Computed values

Compound  Space group  lab value  Functional  Lattice thermal conductivity at 300 K by Slack's formula [W/(m K)]
rock-salt PbSe  Fm-3m, cubic  thermal conductivity 0.017 W/(cm K) (298 K, lattice part)  Slack's formula on r²SCAN's elastic constants  9.6
tetragonal BaBe2N2  I4/mcm, tetragonal  -  Slack's formula on r²SCAN's elastic constants  11.3
tetragonal TiSn2O6  P42/mnm, tetragonal  -  Slack's formula on r²SCAN+U+rVV10's elastic constants  9.8
wolframite-type MnMoO4  P2/c  -  Slack's formula on r²SCAN+U's elastic constants  2.06
AgIn3As2S2  P-4m2  -  Slack's formula on r²SCAN+rVV10's elastic constants  1.3
Kurrol's salt (NaPO3)  P21/c, monoclinic  -  Slack's formula on r²SCAN's elastic constants  1.4
orthorhombic Hg2CdTe2S  Cmc21, orthorhombic  -  Slack's formula on r²SCAN+rVV10's elastic constants  0.461
monoclinic Y2ZrO5  P21/c, monoclinic  -  Slack's formula on r²SCAN's elastic constants  5.3
rhombohedral SrNi4O8  R-3m, rhombohedral  -  Slack's formula on r²SCAN+U's elastic constants  5.5
monoclinic Li2ZnGeO4  Pc, monoclinic  -  Slack's formula on r²SCAN's elastic constants  4.19
monoclinic CuHgMn2O6  C2/m, monoclinic  -  Slack's formula on r²SCAN+U's elastic constants  3.4
trigonal GaSiO3  P-31m, trigonal  -  Slack's formula on r²SCAN's elastic constants  13.3
GdVO4  I41/amd  thermal conductivity 12.3 W/(m K) (along c, 300 K, steady-state longitudinal heat flow)  Slack's formula on r²SCAN's elastic constants  3.26
monoclinic Mg2ZnTe3  Cc, monoclinic  -  Slack's formula on r²SCAN+rVV10's elastic constants  1.0
orthorhombic MgAl2SiN4  Pmn21, orthorhombic  -  Slack's formula on r²SCAN's elastic constants  28.1
orthorhombic Mg2ZnSeS2  Cmc21, orthorhombic  -  Slack's formula on r²SCAN+rVV10's elastic constants  1.67